Simulation summary

| Crystal | Space group | Case | experiment | Theory | Result |
|---|---|---|---|---|---|
| In28Ga3AsO48 | P-1 | - | - | G0W0 with spin-orbit coupling | calculated VBM–CBM gap 1.42 eV |
| Ca3MgTe4 | P4/mmm | - | - | r2SCAN+rVV10 | shear modulus of elasticity 28 GPa; E-modulus 69 GPa |
| Sr2SiTe2Se2 | P21/m | - | - | DD-r2SCANH with spin-orbit coupling | difference between the lowest direct and fundamental band gaps (E_dir − Eg) in DD-r2SCANH 0.27 eV |
| NdNi2Sb2 | P4/nmm | - | - | DFT (r2SCAN) | atomic volume 19.8 A^3/atom |
| CaLaMgTaO6 | P21 | - | - | r2SCAN+rVV10 | shear modulus of elasticity 85 GPa; E-modulus 216 GPa |
| (001) Ba7ZrTa8O16N8 surface | Pm | - | - | DFT (r2SCAN) | surface energy γ 0.95 J/m² |
| (01-1) Ti2Ta3W surface | P-1 | - | - | DFT (r2SCAN) | adsorption energy of the undissociated H2O molecule with the r²SCAN meta-GGA -0.86 eV |
| (0001) AlB2-type tantalum diboride surface | P6/mmm | slab: large | - | DFT (r2SCAN) | energy of fluorine adsorption with the regularized-restored SCAN (r²SCAN) functional -1.693 eV |
| Ag2MgGeO4 | Pc | - | - | hybrid DFT (HSE06) | calculated Eg^dir 2.31 eV |
| Ca2Nb3O8 | C2/m | - | - | DFT (r2SCAN) | shear modulus of elasticity 44 GPa; E-modulus 120 GPa |
| NbGeSb | P4/nmm | neon at an interstitial site | - | DFT (r2SCAN) | Eb of one added Ne atom -5.79 eV; relaxation volume of one Ne interstitial 17.5 Å3; Δμ_tot of the cell upon incorporation of a single Ne atom 0.00 μ_B |
| CuAlTeSe | Cc | - | - | DD-r2SCANH with spin-orbit coupling | difference between the lowest direct and fundamental band gaps (E_dir − Eg) in DD-r2SCANH 0.00 eV |
| Hg2SeS | P-4m2 | (110) surface | - | DFT (r2SCAN) | surface energy γ 0.15 J/m² |
| LiCa3SbO6 | R-3c | - | - | DFT (r2SCAN) | net magnetic moment μ 0.00 μB per atom |
| Cd3ZnSe4 | P-43m | - | - | hybrid DFT (HSE06) | calculated VBM–CBM gap 1.65 eV |
| wolframite-type scandium orthoniobate | - | - | band gap 4.8 eV (monoclinic wolframite-type, powder, UV-vis diffuse reflectance) | r2SCAN+rVV10 | calculated VBM–CBM gap 4.00 eV |
| Cu3AsSeS3 | Cm | - | - | DFT (r2SCAN) | mass per unit volume 4.84 g/cm3; E_hull (compound itself excluded from the hull) 33 meV atom⁻¹; cohesion energy 3.50 eV atom⁻¹ |
| Ra2Ge | Fm-3m | - | - | DFT (r2SCAN) | mass per unit volume 6.20 g/cm3; E_hull (compound itself excluded from the hull) 22 meV atom⁻¹; cohesion energy 2.72 eV atom⁻¹; Fermi-level density of states 0.07 per eV per atom |
| wurtzite lithium bromide | - | - | LiBr (NaCl structure, Fm-3m): shear modulus 15.02 GPa (polycrystal, 298 K, Voigt-Reuss-Hill average of single-crystal constants, from single-crystal elastic constants), Young's modulus 37.67 GPa (polycrystal, 298 K, Voigt-Reuss-Hill average of single-crystal constants, from single-crystal elastic constants) | DFT (r2SCAN) | shear modulus of elasticity 7 GPa; E-modulus 19 GPa |
| Ta2V2C3 | C2/m | - | - | DFT (r2SCAN) | atomic volume 11.3 A^3/atom |
| Ge3Te4 | R-3m | - | - | optB88-vdW | mass per unit volume 6.10 g/cm3; E_hull (compound itself excluded from the hull) 40 meV atom⁻¹; Fermi-level density of states 0.68 per eV per atom |
| CuZn(OH)3Cl | P21/m | - | - | r2SCAN+U+rVV10 | largest local moment 0.72 μ_B; Js 0.00 T; energy change from FM to the most stable non-FM ordering -1 meV per magnetic atom |
| BaMn2O4 | P21/c | - | - | r2SCAN+rVV10 | shear modulus of elasticity 47 GPa; E-modulus 122 GPa |
| V5Mo4Al | P4/mmm | - | - | r2SCAN+rVV10 | mass per unit volume 7.75 g/cm3; E_hull (compound itself excluded from the hull) 33 meV atom⁻¹; cohesion energy 5.40 eV atom⁻¹; Fermi-level density of states 0.53 per eV per atom |